Simulation summary

DFT-PBE predicts that Sn2Si5C2Ge5 (space group R3m) (under uniaxial strain of +1% in the [0001] direction) has a cell volume per atom of 20.5 Å3/atom.
DFT-HSE06 gives MnSnTa2O8 (space group C2/m) (AFM, alternating (001) planes) a computed electronic band gap of 3.12 eV.
DFT-HSE06 gives PbFCl-type samarium oxychloride ((110) biaxial strain, ε = +0.8%) a net magnetization of 1.67 Bohr magnetons per atom.
SevenNet-0 (machine-learned potential) gives SrCeO3 (strontium cerate) (space group P3m1) ((0001) biaxial strain, ε = -3%) an E_strain of 20.70 meV/atom and a mean in-plane stress σ∥ (positive = tensile) of -7.330 GPa.
PET-MAD-S 1.6 (machine-learned potential) predicts that ThCu2Si2 (space group P4/nmm) has a lowest q = 0 optical phonon frequency ν_opt (minus sign if imaginary) of 34.75 cm-1.
DFT-PBEsol gives NiPdGe2 (space group Pmn21) a cell volume per atom of 14.6 Å3/atom.
DFT-r2SCAN gives SnGeSb2Te5 (space group Cm) (uniaxial strain ∥ [001]: +2%, transverse dimensions constant) a mean NN distance of 2.861 Å, a smallest first-neighbour distance of tellurium of 2.718 Å and a d_max from Te to its first coordination shell of 3.489 Å.
DFT-PBE predicts that Ni3In2S2 (space group R-3m) (under uniaxial strain of -1.5% in the [0001] direction) has a mean strain normal to the load axis of 0.408 %.
As measured, SnS2 (P-3m1) has a smallest direct gap of 2.88 eV (optical measurement). GW (G0W0 from PBE) predicts that 2H-SnS2 (space group P-3m1) has a computed minimum direct band gap of 2.586 eV.
PET-MAD-S 1.6 (machine-learned potential) predicts that delta-TiH2 (space group Fm-3m) (+1.2% uniaxial strain along [111]) has an E_strain of 0.367 meV/atom and a σ (uniaxial, tension positive) of 1.377 GPa.
DFT-PBE predicts that Cu2CdSiSe4 (space group I-4) (remark: doubtful: it includes the strain energy of another functional's geometry) has a formation enthalpy of -0.35 eV per atom.
As measured, PtSb2 (Pa-3) has a volume of 22.28 Å³/atom (diffraction). SevenNet-l3i5 (machine-learned potential) gives pyrite-type platinum diantimonide a cell volume per atom of 23.4 Å3/atom.
Experiment gives Nd2O3 (P-3m1) a band gap of 4.4 eV (optical measurement). DFT-r2SCAN gives Nd2O3 (space group P-3m1) a computed electronic band gap of 1.70 eV.
In experiments on CuGaSe2 (I-42d), the volume is 21.76 Å³/atom (293 K, diffraction). WC predicts that chalcopyrite copper gallium diselenide has a cell volume per atom of 22.2 Å3/atom.
DFT-PBE gives B2S2Te (space group I41md) a mass density of 4.151 g cm⁻³, a mean NN distance of 2.008 Å, a length of lattice vector a of 6.252 Å, a lattice parameter c of 8.735 Å and a ⟨d⟩ from the B site to its 4 NNs of 2.040 Å.
DFT-PBE predicts that NiZnN2Cl2 (space group Amm2) (at a pressure of 6 GPa) (remark: doubtful: the average over energy may be far from the value at the Fermi level itself, and can even change the other way) has a density of states within about 0.2 eV of the Fermi energy of 0.408 states/eV per atom.
DFT-PBEsol gives TiGe2O6 (space group C222) a length of lattice vector a of 5.412 Å, a b of 9.735 Å, a lattice parameter c of 6.045 Å, a mass density of 3.015 g cm⁻³, a mean NN distance of 1.747 Å and a smallest first-neighbour distance of titanium of 1.798 Å.
Tersoff (force field) predicts that alpha-quartz silica (space group P3_221) ((0001) biaxial strain, ε = +2.4%) has an E_strain of 5.138 meV/atom and a mean in-plane stress σ∥ (positive = tensile) of 2.508 GPa.
DFT-PBEsol predicts that Ge5Sn (space group P2/m) has a cell volume per atom of 24.8 Å3/atom.
When TaIr3 (Pm-3m) is measured, a = 3.886 Å (diffraction) and the density is 20.6 g/cm³ (approximate). DFT-r2SCAN gives Cu3Au-type TaIr3 a length of lattice vector a of 3.905 Å, a mass density of 21.13 g cm⁻³, a mean NN distance of 2.761 Å, a smallest first-neighbour distance of iridium of 2.761 Å and a d_max from Ir to its first coordination shell of 2.761 Å.
DFT-PBEsol predicts that YSc2N3 (space group Immm) (+0.5% uniaxial strain along [100]) has an E_strain of 0.294 meV/atom and a σ (uniaxial, tension positive) of 1.739 GPa.
PET-OMat-S (machine-learned potential) predicts that Ru4GeSi3 (space group R3) has a c44 of 74.77 GPa.
PBE+D3(BJ) gives hexagonal diamond tin (space group P6_3/mmc) a lowest q = 0 optical phonon frequency ν_opt (minus sign if imaginary) of 24.75 cm-1.
PET-OMat-S (machine-learned potential) predicts that CuAu-ordered Ga2SbAs (space group P-4m2) (-0.8% biaxial strain in the (100) plane) has a cell volume per atom of 26.6 Å3/atom.
AM05 predicts that LiBiZr2O6 (space group R3) has a conduction-band effective mass of 0.72 m_e.
PET-OMat-S (machine-learned potential) predicts that HfZrSn2O8 (space group P422) has a lowest q = 0 optical phonon frequency ν_opt (minus sign if imaginary) of -54.27 cm-1.
DFT-PBE gives trirutile zinc tantalate (under uniaxial strain of -1.6% in the [110] direction) a mean strain normal to the load axis of 0.291 %.
DFT-PBE predicts that Pb2ZrSnO6 (space group P4/mmm) has a conduction-band effective mass of 0.30 m_e.
DFT-PBEsol predicts that In5AlSb6 (space group P-4m2) has a mass density of 5.455 g cm⁻³, a mean NN distance of 2.790 Å, a length of lattice vector a of 4.583 Å, a lattice parameter c of 19.30 Å and a ⟨d⟩ from the Sb site to its 4 NNs of 2.800 Å.
PET-OMat-S (machine-learned potential) gives Al2AsSb (space group P-4m2) a Hill-averaged shear modulus GH of 32.76 GPa, a modulus of elasticity (Hill average) of 82.57 GPa, a c11 of 107.6 GPa, a c12 of 22.59 GPa, a c13 of 42.12 GPa and a c33 of 87.74 GPa.
DFT-PBEsol gives CaHgSnSe3 (space group P-6) (remark: doubtful: it relaxed to a cell whose proportions differ from the given one's by over 8%) a cell volume per atom of 27.4 Å3/atom.
DFT (LDA) gives Fe4Co3Mn (space group Im-3m) a computed electronic band gap of 0.00 eV.